First-principles data

GGA-PBE run on BeGeP2 [R3m] finished: mean atomic volume = 17.9 A^3/atom
GFN1-xTB (tight binding) run on W4S3Se4Te [Cm], -0.8% uniaxial strain along [010] finished: hole effective mass mh* harmonically averaged over directions = 1.070 m_e, strain energy = 0.718 meV/atom, uniaxial stress (tension positive) = -1.610 GPa
GGA-PBE run on CoPtCu [P3m1], +4.5% biaxial strain in the (0001) plane finished: net magnetization = 0.67 μ_B/atom
LAK run on ordered KGeBr1.5I1.5 [Cm, No. 8] (remark: doubtful: it includes the strain energy of another functional's geometry) finished: E_f = -1.09 eV per atom
SevenNet-0 (machine-learned potential) run on Y4ZnP4O [P-43m, No. 215] finished: E_f = -1.54 eV per atom
PET-MAD-S 1.6+D3(BJ) (machine-learned potential) run on α-quartz GeO2 [P3121], +1.2% biaxial strain in the (0001) plane finished: mean atomic volume = 13.6 A^3/atom [experiment: unstrained GeO2 (P3121): volume = 13.54 Å³/atom (298 K, diffraction)]
GGA-PBEsol run on In2Sn2O7 [C2/m, No. 12], at 6 GPa finished: lattice parameter along the a axis = 6.731 Å, b lattice parameter = 8.653 Å, unit-cell parameter c = 5.277 Å, density = 6.310 g/cm³, average distance from each atom to its closest neighbor = 1.976 Å, mean distance d_avg of the 4 nearest atoms from the Sn site = 1.956 Å
DFT-LDA run on anatase TiO2 (remark: doubtful) finished: E_f = -3.46 eV per atom [experiment: formation enthalpy = -939.7 kJ/mol (anatase, 298 K)]
r2SCAN+rVV10 run on ordered NbMoSe3.5Te0.5 [P3m1, No. 156] finished: near-Fermi-level density of states (DOS, window half-width ≈ 0.4 eV) = 0.373 states/eV per atom
GGA-PBE run on BeCdSeTe [R3m, No. 160] finished: E_f = -0.15 eV per atom
GGA-PBEsol run on ordered CdS0.75Se0.25 [R-3m, No. 166] finished: mean atomic volume = 20.4 A^3/atom
DFT-LDA run on CaZnFe4O8 [R3m, No. 160] (remark: doubtful: it includes the strain energy of another functional's geometry) finished: E_f = -1.87 eV per atom
SevenNet-0 (machine-learned potential) run on Sn3Se2Te [P-3m1], +1.5% biaxial strain in the (0001) plane, other dimensions held finished: strain energy = 3.372 meV/atom, mean in-plane stress σ∥ (positive = tensile) = 1.174 GPa
SevenNet-l3i5+D3(BJ) (machine-learned potential) run on ordered AlTe0.25Se0.25S0.5 [P3m1, No. 156], +0.5% biaxial strain in the (0001) plane finished: strain energy = 0.375 meV/atom, mean in-plane stress σ∥ (positive = tensile) = 0.478 GPa
PET-OMat-S (machine-learned potential) run on Ti2CrN3 [P-3m1] finished: arithmetic mean of the Voigt and Reuss shear moduli = 131.9 GPa, isotropic Young's modulus in the Voigt–Reuss–Hill (VRH) scheme = 333.9 GPa, C11 = 433.1 GPa, C12 = 149.7 GPa, C13 = 155.8 GPa, C33 = 355.7 GPa
GGA-PBEsol run on ordered Ba0.5Sr0.5TiO3 [P4/mmm, No. 123], on the lattice of BaSrZr2O6 (remark: doubtful) finished: hole effective mass mh* harmonically averaged over directions = 1.259 m_e
SevenNet-l3i5 (machine-learned potential) run on CoAu2InBi [P3m1] finished: bulk elastic modulus = 37 GPa
optB88-vdW run on ordered AuIn0.5Al1.5 [Fmm2, No. 42] finished: near-Fermi-level density of states (DOS, window half-width ≈ 0.2 eV) = 0.354 states/eV per atom
GGA-PBE run on TiSnPt2S8 [C2/m], +3.6% biaxial strain in the (001) plane, other dimensions held finished: average distance from each atom to its closest neighbor = 2.448 Å, shortest Pt–neighbor distance in the first coordination shell = 2.420 Å, longest Pt bond length in the first coordination shell = 2.445 Å
PBE+U run on KCrSnO4 [Cc, No. 9] finished: highest spin magnetic moment among all atomic sites = 2.860 μ_B
DFT-LDA run on VTaSiN [R3m], at 1.5 GPa finished: near-Fermi-level density of states (DOS, window half-width ≈ 0.2 eV) = 0.889 states/eV per atom, mean Fermi speed = 3.070 10⁵ m/s
rigid-ion Morse (force field) run on Ba2SrO3 [P-3m1, No. 164] finished: arithmetic mean of the Voigt and Reuss shear moduli = 32.43 GPa, isotropic Young's modulus in the Voigt–Reuss–Hill (VRH) scheme = 82.96 GPa, C11 = 102.3 GPa, C12 = 35.46 GPa, C13 = 49.21 GPa, C33 = 91.26 GPa
GGA-PBEsol run on Ge5HfN8 [Pm, No. 6] finished: conduction-band effective mass = 0.25 m_e
GGA-PBEsol run on Sn2Si3Ge5 [R3m] finished: E_f = 0.08 eV per atom